Computed values

Sc4TiCd5 intermetallic in P4/mmm, #123 (+1% isotropic strain within the (110) plane) was studied in r2SCAN (remark: doubtful), where its atomic volume equals 22 A^3/atom. HfMnRhNi intermetallic in F-43m, #216 was studied in OFR2, where its atomic volume equals 15 A^3/atom. Within AM05, Cu2NiSn intermetallic in P4/mmm, #123 is found to have an atomic volume of 13 A^3/atom. Experimentally, Cu2NiSn (Fm-3m) has a volume of 13.26 Å³/atom (diffraction). Within r2SCAN, the yttrium boride YB6 in Pm-3m, #221 (+2% isotropic strain within the (110) plane) is found to have an atomic volume of 10 A^3/atom. SnGe4Se5 in Immm (+1% uniaxial strain along [001]) was studied in SOGGA11, where its atomic volume equals 22 A^3/atom. Within PET-OMat-S (machine-learned potential), MgCd3Te4 in I-42m (+1.5% biaxial strain in the (110) plane) is found to have an atomic volume of 36 A^3/atom. Within PBEsol, B1 TlCl (-2% isotropic strain within the (110) plane) is found to have an atomic volume of 31 A^3/atom. Experiment gives unstrained TlCl (Pm-3m) a volume of 29.68 Å³/atom (diffraction). Within r2SCAN, Cu3IrIn8 intermetallic in Pm-3m, #221 (pressurized to 4.5 GPa) is found to have an atomic volume of 20 A^3/atom. DyRu2BP in Cmcm was studied in PBEsol, where its atomic volume equals 15 A^3/atom. Hf2Ir2Co2InGa in P-4m2, #115 was studied in r2SCAN, where its atomic volume equals 16 A^3/atom. C14 YOs2 (+1.2% isotropic strain within the (0001) plane) was studied in r2SCAN, where its atomic volume equals 18 A^3/atom. AlB2-type NbB2 (+2.4% isotropic strain within the (10-10) plane) was studied in PBEsol, where its atomic volume equals 9 A^3/atom. Sc2Cr2CSi2 in C2/m, #12 was studied in PBEsol, where its atomic volume equals 14 A^3/atom. W3PtS6Se2 in C2/m, #12 was studied in r2SCAN+rVV10, where its atomic volume equals 20 A^3/atom. the cesium bismuth telluride CsBi4Te6 in C2/m, #12 (+1% isotropic strain within the (100) plane) was studied in r2SCAN, where its atomic volume equals 39 A^3/atom. Measurements on unstrained CsBi4Te6 (C2/m) find a volume of 36.49 Å³/atom (293 K, diffraction). Within rev-vdW-DF2, ordered GaTe0.5S0.5 in P-3m1, #164 (uniaxial strain ∥ [1-100]: +1.6%) is found to have an atomic volume of 26 A^3/atom.